HSE06 gives PbHfO3 in R3c a theoretical minimum direct energy gap of 4.17 eV, a theoretical band gap with SOC of 3.90 eV, a D_calc of 10.00 g cm⁻³ and an E_compound − E_competing phases of 31 meV atom⁻¹. As measured, PbHfO3 (perovskite, Pbam) has a band gap of 3.4 eV (optical measurement).